Compound & Space group & Functional & Cell volume per atom [A^3/atom] & experiment \\
\hline
Cs2O & P-3m1 & rev-vdW-DF2 & 34 & Cs2O (R-3m): volume 33.10 Å³/atom (diffraction) \\